| Formula | Symmetry | System | lab value | Functional | Calculated direct gap Eg,dir [eV] |
|---|---|---|---|---|---|
| cubic GeTe | Fm-3m, no. 225 | - | - | r2SCAN meta-GGA | 0.177 |
| NaLiNb₂S₆ | R3, no. 146 | - | - | HSE03 | 1.519 |
| NaScW2O8 | I-4 | - | - | r2SCAN meta-GGA | 3.713 |
| HfSiC₂ | P6₃mc, no. 186 | P = 5 GPa | - | HSE06@PBE | 1.788 |
| WMoO6 | - | sheet, +0.75% biaxial strain in its plane | - | revTPSS | 2.335 |
| Cs2KLiCl4 | P4mm | - | - | HSE06 hybrid DFT | 5.361 |
| ordered Mg₀.₅Zn₀.₅O | P3m1, no. 156 | biaxial ε∥ = -2%, (10-10) plane | Mg0.5Zn0.5O (alloy, P63mc): band gap 4.5 eV (film) | r2SCAN+D4 | 3.105 |
| HfSnO₄ | P-4m2, no. 115 | P = 10 GPa | - | GGA-PBEsol | 2.289 |
| PbTiO2S | P4/mmm | at 2.5 GPa | - | HSE06 hybrid DFT | 0.702 |
| CdZn₂S₃ | P3m1, no. 156 | biaxial ε∥ = +0.8%, (0001) plane | - | GGA-PBEsol | 1.398 |
| ordered GaTe₀.₅Se₀.₅ | P3m1, no. 156 | - | GaTe0.5Se0.5 (alloy, monoclinic, C2/m): band gap 1.8 eV (nanostructure, photoluminescence) | PBE0@PBE | 1.789 |
| ScGe₂SbTe₅ | P3m1, no. 156 | +0.5% uniaxial strain parallel to [1-100] | - | rev-vdW-DF2 | 0.405 |
| GaAlAs2 | P3m1 | - | - | HSE06@PBE | 1.572 |
| CuAu-ordered Ga2AsP | P-4m2 | -1.5% biaxial strain in the (001) plane | GaP0.5As0.5 (alloy, F-43m): smallest direct gap 2.04 eV (polycrystal, 1e+17 carriers per cm³, 300 K, electroreflectance) | PBE0@PBE | 2.700 |
| dolomite CaMgC₂O₆ | - | - | - | B3LYP | 7.853 |
| fluorite TiO₂ | Fm-3m, no. 225 | - | TiO2 (anatase, I41/amd): smallest direct gap 3.5 eV | DFT-LDA | 1.816 |